Calculated properties

When Ca2BiO2(AsO4) in No. 36 (at 300 K) is calculated with DFT-r2SCAN, the lattice thermal conductivity is 1.8 W m-1 K-1, the isotopically pure lattice thermal conductivity is 1.8 W m-1 K-1, the κL at 100 nm grain size is 1.4 W m-1 K-1, the phonon thermal diffusivity is 0.81 mm²/s, the ρc_v is 2.21 MJ/(m³ K) and the heat-capacity-weighted phonon–phonon linewidth in per cent of frequency is 3.4.
We ran r²SCAN+U on Ni2CoTeO6 in No. 146 (at 300 K) and found that its a-axis lattice thermal conductivity is 11 W m-1 K-1, its lattice thermal conductivity κl in the b direction is 11 W m-1 K-1 and its lattice thermal conductivity κl in the c direction is 11 W m-1 K-1.
When NaSr2IO6 in No. 14 (at 600 K) is calculated with DFT-r2SCAN, the a-axis lattice thermal conductivity is 1.2 W m-1 K-1, the lattice thermal conductivity κl in the b direction is 1.0 W m-1 K-1 and the lattice thermal conductivity κl in the c direction is 1.3 W m-1 K-1.
When Sr2Zr3O8 in C2/m (at 600 K) is calculated with DFT-r2SCAN, the a-axis lattice thermal conductivity is 2.7 W m-1 K-1, the lattice thermal conductivity κl in the b direction is 3.5 W m-1 K-1 and the lattice thermal conductivity κl in the c direction is 3.9 W m-1 K-1.
Experiment gives NiO (Fm-3m) a thermal conductivity of 30 W/(m K) (300 K). We ran r²SCAN+U on NiO in Fm-3m (at 300 K) and found that its lattice thermal conductivity is 42 W m-1 K-1, its isotopically pure lattice thermal conductivity is 44 W m-1 K-1, its κL at 100 nm grain size is 18 W m-1 K-1, its phonon thermal diffusivity is 11 mm²/s, its ρc_v is 3.66 MJ/(m³ K) and its heat-capacity-weighted phonon–phonon linewidth in per cent of frequency is 1.3.
When ZnNiGeO4 in No. 91 (at 600 K) is calculated with r²SCAN+U, the a-axis lattice thermal conductivity is 9.2 W m-1 K-1, the lattice thermal conductivity κl in the b direction is 9.2 W m-1 K-1 and the lattice thermal conductivity κl in the c direction is 9.9 W m-1 K-1.
When NbSe2Br2 in No. 12 (at 300 K) is calculated with r²SCAN+rVV10, the a-axis lattice thermal conductivity is 3.9 W m-1 K-1, the lattice thermal conductivity κl in the b direction is 6.1 W m-1 K-1 and the lattice thermal conductivity κl in the c direction is 1.2 W m-1 K-1.
When BaHI in No. 129 (at 300 K) is calculated with r²SCAN+rVV10, the a-axis lattice thermal conductivity is 2.5 W m-1 K-1, the lattice thermal conductivity κl in the b direction is 2.5 W m-1 K-1 and the lattice thermal conductivity κl in the c direction is 1.5 W m-1 K-1.
When BaZn3Sn4O12 in No. 204 (at 600 K) is calculated with DFT-r2SCAN, the lattice thermal conductivity is 3.3 W m-1 K-1, the isotopically pure lattice thermal conductivity is 3.4 W m-1 K-1, the κL at 100 nm grain size is 2.8 W m-1 K-1, the phonon thermal diffusivity is 1.0 mm²/s, the ρc_v is 3.28 MJ/(m³ K) and the heat-capacity-weighted phonon–phonon linewidth in per cent of frequency is 4.5.
Experimentally, V2O5 (Pmmn) has a thermal conductivity of 4.4 W/(m K) (298 K). When V2O5 in Pnma (at 300 K) is calculated with r²SCAN+rVV10, the a-axis lattice thermal conductivity is 2.8 W m-1 K-1, the lattice thermal conductivity κl in the b direction is 7.5 W m-1 K-1 and the lattice thermal conductivity κl in the c direction is 1.6 W m-1 K-1.
We ran DFT-r2SCAN on AgCuPS4 in No. 82 (at 300 K) (remark: metallic, and in good metals electrons carry most of the heat; the lattice part leaves out scattering by electrons, so may be too high) and found that its lattice thermal conductivity is 1.3 W m-1 K-1, its isotopically pure lattice thermal conductivity is 1.3 W m-1 K-1, its κL at 100 nm grain size is 0.93 W m-1 K-1, its phonon thermal diffusivity is 0.79 mm²/s, its ρc_v is 1.69 MJ/(m³ K) and its heat-capacity-weighted phonon–phonon linewidth in per cent of frequency is 4.0.
When BaAlSi4O3N5 in No. 36 (at 300 K) is calculated with DFT-r2SCAN, the lattice thermal conductivity is 2.9 W m-1 K-1, the isotopically pure lattice thermal conductivity is 3.0 W m-1 K-1, the κL at 100 nm grain size is 2.8 W m-1 K-1, the phonon thermal diffusivity is 1.5 mm²/s, the ρc_v is 1.93 MJ/(m³ K) and the heat-capacity-weighted phonon–phonon linewidth in per cent of frequency is 2.3.